Rb substituting for Sr (6-fold site) in Sr2MoO5 (C2/m) (1 in 8) was studied in HSE, where its length of lattice vector a equals 12.73 Å, its b lattice parameter equals 6.422 Å, its lattice constant c equals 7.179 Å, its ⟨d⟩ from the doped site to its 6 NNs equals 2.855 Å and its volume change per atom equals 3.084 %.
Within r²SCAN, As substituting for Se (site 2 of 2) in a sheet of Mo2SSe2Te (1 in 12) is found to have a length of lattice vector a of 3.335 Å, a b lattice parameter of 5.771 Å, an out-of-plane distance between the outermost atoms of 3.660 Å, a ⟨d⟩ from the doped site to its 3 NNs of 2.578 Å and a per-atom area change ΔA/A_0 of -0.187 %.
Mn2YO6 (P-31m, #162) was studied in r²SCAN, where its length of lattice vector a equals 4.885 Å and its lattice constant c equals 4.865 Å.
Within r²SCAN, S substituting for C in V2GaC (P63/mmc) (1 in 8) is found to have a length of lattice vector a of 2.962 Å, a lattice constant c of 12.76 Å, a ⟨d⟩ from the doped site to its 6 NNs of 2.163 Å and a volume change per atom of 2.898 %.
A Po dopant on a S site (PoS) in Mg2OS (Pmmn, #59) (site fraction 1/8) was studied in HSE, where its length of lattice vector a equals 3.606 Å, its b lattice parameter equals 4.013 Å, its lattice constant c equals 7.968 Å, its ⟨d⟩ from the doped site to its 7 NNs equals 2.877 Å and its volume change per atom equals 4.394 %.
ReLi5N4 (Pmmn, #59) was studied in r²SCAN, where its length of lattice vector a equals 6.605 Å, its b lattice parameter equals 6.674 Å and its lattice constant c equals 4.863 Å. Experimentally, it has a = 6.726, b = 6.632, c = 4.896 Å (293 K, powder X-ray diffraction, on the paper's own axes).
A B dopant on a C site (BC) (site 2 of 5) in Si8C7Ge (Pmm2, #25) (site fraction 1/14) was studied in r²SCAN, where its length of lattice vector a equals 3.132 Å, its b lattice parameter equals 6.437 Å, its lattice constant c equals 9.143 Å, its ⟨d⟩ from the doped site to its 4 NNs equals 1.942 Å and its volume change per atom equals 1.339 %.
A Te dopant on a Se site (TeSe) (site 1 of 4) in 4H-niobium diselenide (P-6m2, #187) (with 4.17% tellurium) was studied in r2SCAN+D3(BJ), where its length of lattice vector a equals 3.468 Å, its lattice constant c equals 25.34 Å, its ⟨d⟩ from the doped site to its 3 NNs equals 2.789 Å and its volume change per atom equals 0.964 %.
An Al dopant on a Te site (AlTe) (4-fold site) in Ga2Te5 (digallium pentatelluride) (I4/m, #87) (site fraction 1/20) was studied in r²SCAN, where its length of lattice vector a equals 8.098 Å, its lattice constant c equals 6.914 Å, its ⟨d⟩ from the doped site to its 4 NNs equals 2.760 Å and its volume change per atom equals -1.375 %.
A Ta dopant on a Zr site (TaZr) (site 1 of 2) in MoZrHfN3 (P-6m2, #187) (site fraction 1/8) was studied in r²SCAN, where its length of lattice vector a equals 3.036 Å, its lattice constant c equals 16.71 Å, its ⟨d⟩ from the doped site to its 6 NNs equals 2.212 Å and its volume change per atom equals -0.585 %.
Within r²SCAN, a Sc dopant on a Ca site (ScCa) in CaAl2O4 (monocalcium aluminate) (P2_1/m, #11) (site fraction 1/4) is found to have a length of lattice vector a of 5.540 Å, a b lattice parameter of 3.746 Å, a lattice constant c of 7.033 Å, a ⟨d⟩ from the doped site to its 7 NNs of 2.385 Å and a volume change per atom of -1.036 %.
HgKRbTe (F-43m, #216) was studied in r²SCAN, where its length of lattice vector a equals 8.467 Å.
Within r²SCAN, TiRb2F5 (P4/mmm, #123) is found to have a length of lattice vector a of 6.253 Å and a lattice constant c of 3.973 Å.
Ag substituting for Co (14-fold site) in RuCo2Ni2Al5 (Cm) (1 in 6) was studied in GGA-PBEsol, where its length of lattice vector a equals 7.098 Å, its b lattice parameter equals 4.093 Å, its lattice constant c equals 8.696 Å, its ⟨d⟩ from the doped site to its 14 NNs equals 2.732 Å and its volume change per atom equals 2.288 %.
Within r2SCAN+rVV10, a Mg dopant on a Se site (MgSe) (site 1 of 3) in ZrSe3 (zirconium triselenide) (P2_1/m, #11) (site fraction 1/24) is found to have a length of lattice vector a of 5.293 Å, a b lattice parameter of 3.756 Å, a lattice constant c of 9.592 Å, a mean dopant–nearest-neighbour distance of 2.534 Å and a volume change per atom of -1.468 %.
Within r²SCAN, a vanadium dopant on a Ti site in Ti2HfB4 (Immm, #71) (site fraction 1/10) is found to have a length of lattice vector a of 3.084 Å, a b lattice parameter of 3.347 Å, a lattice constant c of 13.87 Å, a ⟨d⟩ from the doped site to its 7 NNs of 2.363 Å and a volume change per atom of -0.935 %.